Computed values

Formula	Symmetry	Case	Theory	Remark	Result	experimental value
manganese phosphorus triselenide	C2/m	-	LDA+U	-	hole mass (harmonic mean over directions) 0.659 m_e; largest spin moment on one atom 4.392 μB	MnPSe3 (layered rhombohedral, R-3): ordered moment 4.666 μB (powder, for Mn, 15 K, neutron magnetic PDF)
Sr2GaNbO6	Fm-3m	-	DFT (PBE)	doubtful	hole mass (harmonic mean over directions) 1.224 m_e	-
Mg₆S₂Se₃Te	P3m1	-	DFT-LDA	-	hole mass (harmonic mean over directions) 0.472 m_e; shear modulus (Hill average) 14.90 GPa; Young's modulus (Hill average) 40.72 GPa; elastic constant C11 73.65 GPa; elastic constant C12 43.00 GPa	-
KBiHf2O6	Amm2	at 5 GPa	DFT (PBEsol)	-	hole mass (harmonic mean over directions) 1.686 m_e	-
WMo₃S₃Se₅	P3m1	(0001) in-plane biaxial strain of -3.6%	GFN1-xTB (tight binding)	doubtful: it relaxed to a cell whose proportions differ from the given one's by over 8%	hole mass (harmonic mean over directions) 1.042 m_e; energy relative to the unstrained cell 28.76 meV/atom; mean in-plane stress, positive in tension -7.207 GPa	-
SnSi7C8	R3m	-	DFT (PBE)	-	hole mass (harmonic mean over directions) 0.610 m_e	-
silica	P6₂22	-	DFT (PBEsol)	doubtful	hole mass (harmonic mean over directions) 2.965 m_e	-
InSe	-	sheet	DFT-LDA	-	hole mass (harmonic mean over directions) 3.396 m_e	-
ScGaN2	R-3m	-	TPSS	-	hole mass (harmonic mean over directions) 0.636 m_e	-
ordered In₀.₂₅Ga₀.₇₅S	P3m1	-	DFT-LDA	-	hole mass (harmonic mean over directions) 0.307 m_e	-
Ge₂N₂O	Cmc2₁	under uniaxial strain of -1% in the [001] direction	LDA+SOC	-	hole mass (harmonic mean over directions) 1.724 m_e	-
WMoSe₃Te	P3m1	(0001) in-plane biaxial strain of -1.2%	r²SCAN+D3(BJ)	-	hole mass (harmonic mean over directions) 1.412 m_e; energy relative to the unstrained cell 4.390 meV/atom; mean in-plane stress, positive in tension -2.666 GPa	-
TiWO5	I4mm	on the lattice of SnWO5	vdW-DF-cx	doubtful	hole mass (harmonic mean over directions) 1.565 m_e	-
Na₄AgCl₅	Immm	under uniaxial strain of -1% in the [010] direction	DFT (PBE)	doubtful	hole mass (harmonic mean over directions) 1.583 m_e	-
In2GaAlO6	Cm	+2.25% uniaxial strain along [010]	DFT-LDA	doubtful	hole mass (harmonic mean over directions) 2.215 m_e	-
MgZn₅O₆	Cm	(001) in-plane biaxial strain of +0.8%	DFT (PBE)	-	hole mass (harmonic mean over directions) 0.578 m_e; energy relative to the unstrained cell 1.055 meV/atom; mean in-plane stress, positive in tension 1.630 GPa	-